Calculated properties

cubic LiAg₃ (space group Pm3̄m) by WC => atomic volume 16.1 Å³/atom
triclinic C₈H₅ClN₄ (space group P1̄), biaxially strained by +1% in the (001) plane by r²SCAN+D3(BJ) => atomic volume 11.2 Å³/atom [experimental value: unstrained C8H5ClN4 (P-1): volume = 11.48 Å³/atom (187 K, diffraction)]
orthorhombic Cs₈AgAuBr₆ (space group Immm) by DFT-PBEsol => average electron effective mass 0.58 m_e
rhombohedral TaV₂MoO₆ (space group R3), biaxially strained by +1.6% in the (0001) plane by DFT-r2SCAN => atomic volume 10.8 Å³/atom
rhombohedral CdPbSSe (space group R3m) by DFT-PBEsol => Debye temperature from elastic constants 215.6 K
Hf3FeIr2 (space group P4/mmm) by DFT (LDA) => spin polarisation near the Fermi level 13.53 %, maximum site-projected spin moment 0.990 Bohr magnetons
hexagonal MnFe₆Ge (space group P6̄m2) by DFT-r2SCAN => spin polarisation near the Fermi level -38.91 %, maximum site-projected spin moment 3.824 Bohr magnetons
Au3Cd4 (space group I4/mmm), on the lattice of Au3Ag4 by DFT-PBEsol => electronic density of states near the Fermi level (within about 0.2 eV) 0.245 states/eV per atom
tetragonal BeCdSnO₄ (space group I4̄) by DFT-PBEsol => lowest zone-center optical phonon frequency (negative if imaginary) 103.1 cm-1, mean electronic dielectric constant ε_∞ 4.180, long-wavelength index of refraction (isotropic average) 2.045
rhombohedral Sc₂Pd₄ZnIn (space group R3̄m) by DFT-PBEsol => electronic density of states near the Fermi level (within about 0.2 eV) 0.539 states/eV per atom
orthorhombic Cr₃Fe₂Ni₂ (space group Imm2), P = 15 GPa by DFT-r2SCAN (remark: doubtful) => calculated energy gap 0.00 eV
monoclinic GeSnO₄ (space group C2), P = 7.5 GPa by DFT-PBEsol => calculated energy gap 1.34 eV
orthorhombic Zr₂Al₃ (space group Fdd2), biaxially strained by -1% in the (001) plane by MS-B86bl => reflectance R at λ = 589 nm 51.28 %, n(589 nm) 3.446, 589 nm extinction coefficient 2.920, n(193 nm) 1.525, 193 nm extinction coefficient 2.744
gamma′-Ni3Al (space group Pm-3m), -0.8% uniaxial strain along [111] by DFT-r2SCAN => electronic density of states near the Fermi level (within about 0.2 eV) 0.580 states/eV per atom, mean Fermi velocity ⟨v_F⟩ 3.148 10⁵ m/s, spin polarisation near the Fermi level -64.59 %, maximum site-projected spin moment 0.324 Bohr magnetons [experimental value: unstrained Ni3Al (cubic Cu3Au type (L1_2), Pm-3m): ordered moment = 0.075 μB (for Ni, magnetisation)]
orthorhombic HgZnSeTe (space group Pmn2₁), -1% [100] uniaxial strain by PET-OMAD-S (machine-learned potential) => atomic volume 27.8 Å³/atom
GeI2 (space group P63mc) by r²SCAN+rVV10 => atomic volume 35.6 Å³/atom [experimental value: GeI2 (P-6m2): volume = 32.94 Å³/atom (diffraction)]